Formula & Space group & Case & Functional & Average volume per atom [Å³ per atom] & experiment \\
\hline
NbRh & No. 10 & pressurized to 6 GPa & r2SCAN & 15.3 & NbRh (P4/mmm) at ambient pressure: volume = 15.38 Å³/atom (diffraction) \\